Simulation summary

When trigonal Al7Cu3Co4 in P3m1, no. 156 (+1.6% uniaxial deformation along [11-20]) is calculated with DFT-r2SCAN, the calculated E_gap is 0.0 eV.
When ceria (CeO2) is calculated with MACE-MPA-0 (machine-learned potential), the cell volume per atom is 14 Å3/atom. In experiments on it, the volume is 13.18 Å³/atom (298 K, diffraction).
When YZnIn in Imma (-1.5% uniaxial strain along [010]) is calculated with DFT-PBE, the longest center-to-vertex distance in the In coordination polyhedron is 3.385 Å and the average transverse strain is 0.341 %.
We ran DFT-PBEsol on hexagonal Al6PtCo in P-6m2, no. 187 and found that its electronic density of states near the Fermi level (within about 0.2 eV) is 0.363 states/eV per atom.